DFT results

WS2 (space group P63/mmc), +1.5% biaxial strain in the (0001) plane by PBE+D3(BJ) → volume 17.9 Å³ per atom; vs measured: unstrained WS2 (P63/mmc): volume 17.68 Å³/atom (diffraction)
AlScGa4In2Se12 (space group P1), -1.5% (010) biaxial strain by PBEsol → volume 23.4 Å³ per atom
cubic AlLaO3, +3% strain along [110], no Poisson relaxation by PET-OMAD-S (machine-learned potential) → energy difference ΔE with respect to the unstrained lattice 10.90 meV atom⁻¹, σ (uniaxial, tension positive) 9.908 GPa
PtSn2S4Se2 (space group P3m1), at 2 GPa by PET-OMAD-S+D3(BJ) (machine-learned potential) → volume 19.2 Å³ per atom
SnSi5Ge6 (space group Pm), +1.6% uniaxial strain along [100], other dimensions held by GFN1-xTB (tight binding) → energy difference ΔE with respect to the unstrained lattice 2.325 meV atom⁻¹, σ (uniaxial, tension positive) 1.921 GPa
AlAgCd2 (space group F-43m) by PET-MAD-S 1.6 (machine-learned potential) → E_f 0.13 eV per atom
ordered In0.5Al0.5N (space group P3m1) by B3LYP → theoretical lowest direct bandgap 2.557 eV; vs measured: In0.5Al0.5N (alloy, wurtzite, P63mc): optical gap 2.56 eV (film, sputtered on sapphire, degenerate n-type 10^20-10^21 cm-3, Burstein-Moss shifted)
diamond-cubic Ge (space group Fd-3m) by r2SCAN (remark: doubtful: it includes the strain energy of another functional's geometry) → relative energy ΔE vs. the lonsdaleite-type polymorph -17.34 meV atom⁻¹
Ge2ZrHfO6 (space group P4/mmm) by PBE → theoretical energy band gap 1.40 eV
BiNi2LaSi (space group I4mm) by PBEsol → density of states within about 0.2 eV of the Fermi energy 0.574 states/eV per atom
VTiO4 (space group Pnc2), under uniaxial strain of -3% in the [001] direction by r2SCAN (remark: doubtful: the run may have ended in a false, metastable or unconverged electronic or spin state) → volume 9.9 Å³ per atom
ZrPbO3 (space group Amm2), -0.5% (010) biaxial strain by PBEsol → theoretical lowest direct bandgap 2.822 eV
Cr4CN3 (space group Pmmm) by MACE-MPA-0 (machine-learned potential) → E_f -0.31 eV per atom
Ga5Ca (space group F-43m) by PET-MAD-S 1.6 (machine-learned potential) → volume 19.7 Å³ per atom
NiCo2Si6 (space group I4/mmm), under biaxial strain of +2.4% in the (001) plane, other dimensions fixed by LDA → theoretical energy band gap 0.00 eV
Nb3ZrC4 (space group R-3m), -1% (0001) biaxial strain by PBEsol → strain along the (0001) plane normal 0.700 %
Fe2Y (space group Fd-3m), lattice parameters set to ZrFe2 values by PBEsol → net magnetic moment μ 0.85 μB/atom; vs measured: unstrained Fe2Y (Fd-3m): net moment 0.967 μB/atom (at 4.2 K)
FeB-type TiSi (space group Pnma), +2% biaxial strain in the (100) plane by PBEsol → density of states within about 0.2 eV of the Fermi energy 0.313 states/eV per atom, energy difference ΔE with respect to the unstrained lattice 9.999 meV atom⁻¹, average in-plane stress (σxx + σyy)/2 (tensile > 0) 5.600 GPa
Ga2Al2Sr (space group P-3m1) by RPBE → theoretical energy band gap 0.00 eV
GaIn2AlO6 (space group R3), lattice parameters set to ScIn2GaO6 values by PBE0 → theoretical energy band gap 3.67 eV
stishovite (SiO2), under uniaxial strain of -3% in the [100] direction by PBEsol → lowest Γ-point phonon frequency excluding acoustic modes (imaginary reported as negative) 228.2 1/cm, average ε∞ 3.464; vs measured: unstrained SiO2 (α-quartz, P3121): electronic permittivity 2.4
Y3GaN4 (space group P3m1) by GW (G0W0@PBE) → theoretical lowest direct bandgap 1.834 eV
KAu2BN2 (space group I4/mmm) by rSCAN → density of states within about 0.2 eV of the Fermi energy 0.306 states/eV per atom
Sn8CuAu (space group C222), under +4.5% shear between [100] and [001] by SCAN → density of states within about 0.2 eV of the Fermi energy 0.415 states/eV per atom
SnPd2Li (space group Fm-3m) by RPBE → volume 16.5 Å³ per atom; vs measured: volume 15.36 Å³/atom (diffraction)
Ru3LaGeSi (space group P6/mmm) by SevenNet-l3i5 (machine-learned potential) → lowest Γ-point phonon frequency excluding acoustic modes (imaginary reported as negative) -28.10 1/cm
Cu4SiCO6 (space group C2), at 8 GPa by PBE → theoretical energy band gap 1.45 eV
Sr5Cr2VO10 (space group I4mm) by r2SCAN → largest local spin magnetic moment μ_spin 2.600 μB
ordered Si0.5Ge0.25Sn0.25 (space group Cm), under uniaxial strain of +0.5% in the [100] direction by PBEsol → longest Si bond length in the first coordination shell 2.598 Å, mean transverse strain ε_trans -0.147 %
SnZnAc2 (space group Fm-3m) by PBEsol → volume 30.8 Å³ per atom
SnPbF2I2 (space group P4mm) by PET-MAD-S 1.6 (machine-learned potential) → E_f -1.63 eV per atom
Cd2MgSe3 (space group P2_1), under uniaxial strain of -1% in the [010] direction by PET-OMAD-S (machine-learned potential) → energy difference ΔE with respect to the unstrained lattice 0.318 meV atom⁻¹, σ (uniaxial, tension positive) -0.363 GPa